We ran HSE06 on LaPt$_{3}$B (Pm-3m, #221) and found that its density of states within about 0.2 eV of the Fermi level is 0.536 states/eV per atom. When L10 NbIr (-1.5% strain along [100], no Poisson relaxation) is calculated with LDA, the density of states within about 0.2 eV of the Fermi level is 0.792 states/eV per atom, the mean Fermi velocity is 6.420 10⁵ m/s, the energy relative to the unstrained cell is 5.569 meV/atom and the uniaxial stress, positive in tension is -7.945 GPa. When CrMoNi$_{8}$ (P4/m, #83) is calculated with PBEsol, the density of states within about 0.2 eV of the Fermi level is 1.159 states/eV per atom. When Mg$_{2}$AlSn (I4/mmm, #139) is calculated with WC, the density of states within about 0.2 eV of the Fermi level is 0.395 states/eV per atom and the mean Fermi velocity is 12.23 10⁵ m/s. When Ir (uniaxially strained by -0.75% along [111]) is calculated with PBEsol, the density of states within about 0.2 eV of the Fermi level is 0.907 states/eV per atom, the mean Fermi velocity is 7.935 10⁵ m/s, the Drude plasma energy (mean over directions) is 10.73 eV, the Drude plasma energy (in the basal plane) is 10.75 eV, the Drude plasma energy (along c) is 10.71 eV and the resistivity times mean free path, ρλ (mean over directions) is 3.698 10⁻¹⁶ Ω m². Experiment gives Ir (Fm-3m) a product of resistivity and mean free path of 3.8 10⁻¹⁶ Ω m² (film, 295 K, by Fuchs' model, Fuchs-Sondheimer fit of resistivity against thickness). When Sc$_{2}$HfZnN (P4/mmm, #123) (constrained to the Sc$_{2}$TiZnN lattice) is calculated with PBEsol+SOC, the density of states within about 0.2 eV of the Fermi level is 0.382 states/eV per atom. When In$_{5}$N$_{2}$As$_{3}$ (R3m, #160) (P = 3 GPa) is calculated with HSE03, the density of states within about 0.2 eV of the Fermi level is 0.073 states/eV per atom. When WPd$_{2}$ (Immm, #71) (+1% (001) biaxial strain) is calculated with HSE06, the density of states within about 0.2 eV of the Fermi level is 0.416 states/eV per atom, the mean Fermi velocity is 6.669 10⁵ m/s, the energy relative to the unstrained cell is 4.770 meV/atom and the mean in-plane stress, positive in tension is 5.092 GPa. When PdAgO$_{2}$ (P6$_{3}$/mmc, #194) is calculated with PBEsol, the density of states within about 0.2 eV of the Fermi level is 0.713 states/eV per atom. When TiSnS$_{2}$Te$_{2}$ (P3m1, #156) (constrained to the ZrSnS$_{2}$Te$_{2}$ lattice) is calculated with mBEEF, the density of states within about 0.2 eV of the Fermi level is 0.169 states/eV per atom. When MoSbBi (I4/mmm, #139) (+0.5% (001) biaxial strain) is calculated with HISS, the density of states within about 0.2 eV of the Fermi level is 0.417 states/eV per atom. We ran r2SCAN on TiCuAl (P63/mmc) and found that its density of states within about 0.2 eV of the Fermi level is 0.891 states/eV per atom, its Drude plasma energy (mean over directions) is 3.932 eV, its Drude plasma energy (in the basal plane) is 2.794 eV, its Drude plasma energy (along c) is 5.547 eV, its resistivity times mean free path, ρλ (mean over directions) is 9.437 10⁻¹⁶ Ω m² and its resistivity times mean free path, ρλ (in the basal plane) is 18.66 10⁻¹⁶ Ω m². When Cu$_{3}$Sn (P6$_{3}$/mmc, #194) (-1.5% (11-20) biaxial strain) is calculated with HSE06, the density of states within about 0.2 eV of the Fermi level is 0.205 states/eV per atom and the mean in-plane stress, positive in tension is -1.864 GPa. We ran PBEsol on YScNi$_{2}$Al$_{4}$ (Amm2, #38) and found that its density of states within about 0.2 eV of the Fermi level is 0.488 states/eV per atom, its shear modulus (Hill average) is 63.28 GPa, its Young's modulus (Hill average) is 158.1 GPa, its Poisson's ratio (Hill average) is 0.249, its longitudinal speed of sound in a polycrystal is 6.461 km/s and its transverse speed of sound in a polycrystal is 3.735 km/s. We ran WC on LuPt (Cmcm) (on the lattice of YPt) and found that its density of states within about 0.2 eV of the Fermi level is 0.626 states/eV per atom and its mean Fermi velocity is 5.035 10⁵ m/s. When cubic Ba2CrTeO6 (Fm-3m) is calculated with PBEsol, the density of states within about 0.2 eV of the Fermi level is 0.563 states/eV per atom and the largest spin moment on one atom is 1.812 μB. We ran LDA on Fe$_{4}$Ag$_{5}$ (I4/mmm, #139) (constrained to the Fe$_{4}$Pt$_{5}$ lattice) and found that its density of states within about 0.2 eV of the Fermi level is 0.617 states/eV per atom, its spin polarisation near the Fermi level is -42.30 % and its largest spin moment on one atom is 2.448 μB. We ran BLYP on Hf3Ti2In (Cmmm) and found that its density of states within about 0.2 eV of the Fermi level is 1.271 states/eV per atom. We ran MVS on Cr$_{2}$CoAl$_{3}$ (P4/mmm, #123) (remark: not the ground state) and found that its density of states within about 0.2 eV of the Fermi level is 0.613 states/eV per atom, its spin polarisation near the Fermi level is -22.69 % and its largest spin moment on one atom is 3.067 μB. When Zr4BN3 (Pm-3m) is calculated with LDA, the density of states within about 0.2 eV of the Fermi level is 0.318 states/eV per atom. We ran HSE06+D3(BJ) on Pt$_{3}$SeS$_{3}$Te$_{2}$ (P3m1, #156) (-1.2% (0001) biaxial strain) and found that its density of states within about 0.2 eV of the Fermi level is 0.245 states/eV per atom, its energy relative to the unstrained cell is 3.697 meV/atom and its mean in-plane stress, positive in tension is -2.693 GPa. When PdCuSc$_{2}$ (Fm-3m, #225) is calculated with r2SCAN, the density of states within about 0.2 eV of the Fermi level is 0.664 states/eV per atom, the mean Fermi velocity is 5.548 10⁵ m/s, the shear modulus (Hill average) is 39.43 GPa, the Young's modulus (Hill average) is 105.3 GPa, the elastic constant C11 is 150.6 GPa and the elastic constant C12 is 84.86 GPa. When HfRuSn (F-43m) is calculated with HSE06, the density of states within about 0.2 eV of the Fermi level is 1.155 states/eV per atom and the mean Fermi velocity is 3.604 10⁵ m/s. When HfCu$_{2}$ (P6/mmm, #191) is calculated with rSCAN, the density of states within about 0.2 eV of the Fermi level is 0.444 states/eV per atom and the mean Fermi velocity is 4.734 10⁵ m/s.